Calculated properties

HSEsol predicts that CuAu-I-type PtMn has a volume per atom of 14.8 Å³/atom. In experiments on it, the volume is 13.79 Å³/atom (diffraction).